Calculated properties

DFT-PBEsol run on FeO (ferrous oxide) (Fm-3m) finished: density of states within about 0.2 eV of the Fermi level = 0.629 states/eV per atom, mean Fermi velocity = 3.266 10⁵ m/s, spin polarisation near the Fermi level = -95.20 %, largest spin moment on one atom = 3.524 μB [lab value: ordered moment 4.03 μB (for Fe, for the composition Fe₀.₉₉O, at 8 K, by neutron diffraction, on a powder)]
DFT-PBEsol run on Au2CuIn (P4/mmm), +3% biaxial strain in the (001) plane, other dimensions held finished: density of states within about 0.2 eV of the Fermi level = 0.311 states/eV per atom, mean Fermi velocity = 11.01 10⁵ m/s
DFT (r2SCAN) run on MgPd2Sn2 (P4/nmm), using the EuPd2Sn2 cell parameters (remark: doubtful) finished: density of states within about 0.2 eV of the Fermi level = 0.398 states/eV per atom
DFT (r2SCAN) run on rutile VO2 (P42/mnm), on the lattice of TiO2 finished: density of states within about 0.2 eV of the Fermi level = 0.489 states/eV per atom, spin polarisation near the Fermi level = 100 %, largest spin moment on one atom = 1.148 μB